| formula | symmetry | case | method | remark | calculated bandgap energy [eV] | experiment |
|---|---|---|---|---|---|---|
| OsRuP4(110) | P2/m, no. 10 | 10.1-Å-thick slab | HSEsol+SOC | - | 0.00 | - |
| K3WS4(001) | I-43m, no. 217 | 19.0-Å-thick slab | HSE06 hybrid DFT | - | 0.00 | - |
| Co3CuAl4(110) | P4/mmm, no. 123 | 10.0-Å-thick slab | HSE06 hybrid DFT | - | 0.00 | - |
| Ga2SiS(110) | I-42d, no. 122 | 5.9-Å-thick slab | r2SCAN meta-GGA | - | 0.45 | - |
| TiNb2C2 | C2/c | (110) surface, 17.8 Å film | HSE06 hybrid DFT | - | 0.00 | - |
| Sc2LiGa2 | P4/mbm, no. 127 | - | GAM | doubtful: it relaxed to a cell whose proportions differ from the given one's by over 8% | 0.00 | - |
| Cu2Ag2Al3 | P1 | - | HSE06 hybrid DFT | - | 0.00 | - |
| RbNaMgO2 | C2/c | (001) surface, 6.9 Å film | HSE06 hybrid DFT | - | 2.79 | - |
| Sc2Zr2O7 | C2/m | (010) surface, 4.4 Å film | r2SCAN meta-GGA | - | 3.91 | - |
| LaScNi2Sn2(10-10) | P-3m1, no. 164 | 15.3-Å-thick slab | r²SCAN+SOC | - | 0.00 | - |
| Pd6Sn2Si | - | (10-10) slab, thickness: approx. 12 Å, indexing: ordered cell | HSE06 hybrid DFT | - | 0.00 | - |
| Zr3Zn2O(001) | P4132, no. 213 | 7.2-Å-thick slab | optPBE-vdW | - | 0.00 | - |
| BeZn3S4 | I-42m | (100) surface, 7.8 Å film | r²SCAN+rVV10 | - | 1.38 | - |
| WAs | Cmcm, no. 63 | - | HSE06 hybrid DFT | - | 0.00 | - |
| In6GaSn2 | C2/m | (100) surface, 18.6 Å film | HSE06 hybrid DFT | - | 0.00 | - |
| MgCdSSe | Pm, no. 6 | - | HSE06 hybrid DFT | - | 2.49 | - |
| Ni6GeTe2 | I4mm | (100) surface, 7.4 Å film | HSEsol | - | 0.00 | - |
| Pb4SnTe5(110) | I4/mmm, no. 139 | 9.6-Å-thick slab | DFT-LDA | - | 0.63 | Pb0.8Sn0.2Te (alloy, Fm-3m): band gap = 0.21 eV (300 K, p-type, near-surface region, from extrapolation of capacitance curve, electrolyte capacitance-voltage) |
| HfRuSb | F-43m | (110) surface, 8.8 Å film | TM | - | 0.00 | - |
| In8Al4P6SbAs5 | Cm | - | DFT (PBEsol) | - | 0.00 | - |
| PtAgCu2 | P4/mmm | (110) surface, 5.9 Å film | HSE06 hybrid DFT | - | 0.00 | - |
| Ir5Co4 | I4/mmm | (110) surface, 11.0 Å film | DFT (PBEsol) | not the ground state | 0.00 | - |
| Cs2Pt3Te4 | Fmmm | - | HSE06 hybrid DFT | - | 1.69 | - |
| Cu3Sn(111) | Pm-3m, no. 221 | 6.6-Å-thick slab | r²SCAN+SOC | - | 0.00 | bulk Cu3Sn (Cmcm): band gap = 0 eV (metallic, no gap) |